Calculated properties

DFT-LDA gives trigonal Al3AsSb2 in P3m1 (+3% biaxial strain in the (11-20) plane) (remark: without LO-TO splitting) a highest phonon wavenumber at q = 0 (without LO–TO splitting) of 341 cm⁻¹.
DFT (PBE) predicts that trigonal Sn3Se2Te in P-3m1 (-0.75% biaxial strain in the (0001) plane) (remark: without LO-TO splitting) has a highest phonon wavenumber at q = 0 (without LO–TO splitting) of 148 cm⁻¹.
PET-OMat-S (machine-learned potential) predicts that rhombohedral Ga3In2PAs4 in R3m (remark: without LO-TO splitting) has a highest phonon wavenumber at q = 0 (without LO–TO splitting) of 313 cm⁻¹.
vdW-DF2 predicts that hexagonal WMoO2S2 in P-6m2 (remark: without LO-TO splitting) has a highest phonon wavenumber at q = 0 (without LO–TO splitting) of 623 cm⁻¹.
Experimentally, PbSe (Fm-3m) has a zone-centre TO phonon of 44 cm⁻¹ (300 K). DFT (PBE) gives rock-salt lead monoselenide in Fm-3m (remark: without LO-TO splitting) a highest phonon wavenumber at q = 0 (without LO–TO splitting) of 33 cm⁻¹.
PET-OMat-S (machine-learned potential) gives trigonal Al6N3AsP2 in P31m (remark: without LO-TO splitting) a highest phonon wavenumber at q = 0 (without LO–TO splitting) of 639 cm⁻¹.
DFT (PBEsol) predicts that BiPb2TaO6 in Fm-3m (remark: without LO-TO splitting) has a highest phonon wavenumber at q = 0 (without LO–TO splitting) of 821 cm⁻¹.
DFT (PBEsol) predicts that BaCaHf2O6 in Fm-3m (remark: without LO-TO splitting) has a highest phonon wavenumber at q = 0 (without LO–TO splitting) of 862 cm⁻¹.
Experiment gives Si0.5Ge0.5 (diamond-type random alloy, Fd-3m) a highest zone-centre phonon of 490 cm⁻¹ (film, 300 K, Raman scattering). MACE-MPA-0 (machine-learned potential) predicts that SiGe in Pmma (+3% biaxial strain in the (010) plane, other dimensions held) (remark: without LO-TO splitting) has a highest phonon wavenumber at q = 0 (without LO–TO splitting) of 370 cm⁻¹.
PET-MAD-S 1.6 (machine-learned potential) gives rhombohedral Al2PAs in R3m (-2.4% biaxial strain in the (0001) plane) (remark: without LO-TO splitting) a highest phonon wavenumber at q = 0 (without LO–TO splitting) of 432 cm⁻¹.
MACE-MPA-0 (machine-learned potential) gives monoclinic Y3TiO6 in Cm (remark: without LO-TO splitting) a highest phonon wavenumber at q = 0 (without LO–TO splitting) of 549 cm⁻¹.
PET-MAD-S 1.6 (machine-learned potential) predicts that cubic YPb2PS6 in Fm-3m (remark: without LO-TO splitting) has a highest phonon wavenumber at q = 0 (without LO–TO splitting) of 423 cm⁻¹.
DFT (PBE) gives cubic Al2Ru in Fm-3m (remark: without LO-TO splitting) a highest phonon wavenumber at q = 0 (without LO–TO splitting) of 317 cm⁻¹.
DFT (PBE) predicts that a 2D sheet of MoSeTe (+1% biaxial strain in its plane) (remark: without LO-TO splitting) has a highest phonon wavenumber at q = 0 (without LO–TO splitting) of 310 cm⁻¹.
PET-OMAD-S (machine-learned potential) gives CsAgPb2Br6 in P4/mmm (remark: without LO-TO splitting) a highest phonon wavenumber at q = 0 (without LO–TO splitting) of 179 cm⁻¹.
Measurements on unstrained SiO2 (P3221) find a highest zone-centre phonon of 1157 cm⁻¹ (1.5 K, infrared reflectivity fit). DFT (PBE) predicts that α-quartz SiO2 in P3221 (+2% uniaxial strain along [0001]) (remark: without LO-TO splitting) has a highest phonon wavenumber at q = 0 (without LO–TO splitting) of 1142 cm⁻¹.
In experiments on RbCl (Fm-3m), the highest zone-centre phonon is 118 cm⁻¹ (film, far-infrared transmission). DFT (PBEsol) gives RbCl in Pm-3m (+1.2% uniaxial strain along [110]) (remark: without LO-TO splitting) a highest phonon wavenumber at q = 0 (without LO–TO splitting) of 106 cm⁻¹.
DFT (PBE) gives Cr2Tl in I4/mmm (+0.5% uniaxial strain along [001]) (remark: without LO-TO splitting) a highest phonon wavenumber at q = 0 (without LO–TO splitting) of 324 cm⁻¹.
GFN1-xTB (tight binding) gives tetragonal B3P2As in I-4m2 (remark: without LO-TO splitting) a highest phonon wavenumber at q = 0 (without LO–TO splitting) of 764 cm⁻¹.
MACE-MPA-0 (machine-learned potential) gives monoclinic Li5TaS5 in C2/m (remark: without LO-TO splitting) a highest phonon wavenumber at q = 0 (without LO–TO splitting) of 382 cm⁻¹.
DFT-LDA gives tetragonal tin(II) oxide (remark: without LO-TO splitting) a highest phonon wavenumber at q = 0 (without LO–TO splitting) of 469 cm⁻¹.
PET-MAD-S 1.6 (machine-learned potential) predicts that NaHfAl4 in Pm (remark: without LO-TO splitting) has a highest phonon wavenumber at q = 0 (without LO–TO splitting) of 345 cm⁻¹.
DFT (PBEsol) gives B2 NiGa in Pm-3m (remark: without LO-TO splitting) a highest phonon wavenumber at q = 0 (without LO–TO splitting) of 214 cm⁻¹.
DFT (PBEsol) gives monoclinic Cu2In2S3Se in C2 (+1% uniaxial strain along [010]) (remark: without LO-TO splitting) a highest phonon wavenumber at q = 0 (without LO–TO splitting) of 310 cm⁻¹.